{"formula": "AgInTe2 (silver indium telluride)", "sg": "#122", "case": "under biaxial strain of +1% in the (100) plane", "xc": "PBEsol", "V/N [Å³ per atom]": 33, "measured": "unstrained AgInTe2 (I-42d): volume 33.02 Å³/atom (diffraction)"}
{"formula": "Al2GaP2As", "sg": "#44", "xc": "HSE06@PBE", "theoretical minimum direct band gap [eV]": 2.349}
{"formula": "C9H5N", "sg": "P-1", "case": "+1.5% biaxial strain in the (001) plane, other dimensions held", "xc": "rVV10", "orientationally averaged effective hole mass (harmonic average) [m_0]": 2.736, "E_strain [meV atom⁻¹]": 0.360, "half-trace of the in-plane stress tensor (compression negative) [GPa]": 0.324}
{"formula": "Li6TaBiO8", "sg": "Fmm2", "case": "-1% uniaxial strain along [010]", "xc": "r²SCAN", "E_strain [meV atom⁻¹]": 0.453, "uniaxial stress (tension positive) [GPa]": -1.495}